Co3Ni3GeSi5 (space group Pmm2), -1% biaxial strain in the (001) plane; GGA-PBEsol; maximum first-shell Ge–neighbour separation r<sub>max</sub>: 2.835 Å; strain component in the direction normal to (001): 0.641 %
Cs<sub>4</sub>KCuO<sub>2</sub>Se (space group No. 123); evGW0@r2SCAN; theoretical bandgap energy: 2.15 eV
ZrSnPtS<sub>6</sub> (space group No. 156), +0.5% isotropic strain within the (0001) plane; r2SCAN+D3(BJ); cell volume per atom: 21.5 Å³/atom
elemental selenium (Se) (space group No. 15), under 4 GPa pressure; rev-vdW-DF2; maximum first-shell Se–neighbour separation r<sub>max</sub>: 2.477 Å; volumetric change: -17.83 %
Bi<sub>2</sub>GeN (space group No. 194); r²SCAN; ΔH<sub>f</sub>: 0.76 eV/atom
NbTi<sub>3</sub>P<sub>2</sub> (space group No. 107); GGA-PBEsol; ΔH<sub>f</sub>: -1.08 eV/atom
C<sub>24</sub>H<sub>12</sub>Cl<sub>4</sub>N<sub>4</sub>O<sub>2</sub>S<sub>8</sub> (space group No. 2), under 0.5 GPa pressure; HSE06+D3(BJ); cell volume per atom: 12.2 Å³/atom; vs lab value: C24H12Cl4N4O2S8 (P-1) at ambient pressure: volume 13.26 Å³/atom (293 K, diffraction)
Ti<sub>3</sub>VC<sub>4</sub> (space group No. 65); MACE-MPA-0 (machine-learned potential) (remark: without LO-TO splitting); highest optical phonon frequency at Γ: 731 1/cm
KYIn<sub>2</sub>I<sub>6</sub> (space group No. 146); GGA-PBEsol (remark: doubtful); electron effective mass: 1.56 mₑ
Ru<sub>13</sub>Ir<sub>3</sub> (space group No. 123); r²SCAN; electronic DOS in a window of about ±0.4 eV centered on the Fermi energy: 0.982 states/eV per atom; degree of spin polarisation around E<sub>F</sub>: -8.75 %; largest atomic spin magnetic moment: 0.985 Bohr magnetons
magnesium tin nitride (MgSnN<sub>2</sub>) (space group No. 166); GGA-PBEsol (remark: without LO-TO splitting); highest optical phonon frequency at Γ: 584 1/cm
ordered Ga<sub>0.5</sub>Al<sub>0.5</sub>N (space group No. 12); LDA; hole eff. mass (directional harmonic avg.): 0.611 mₑ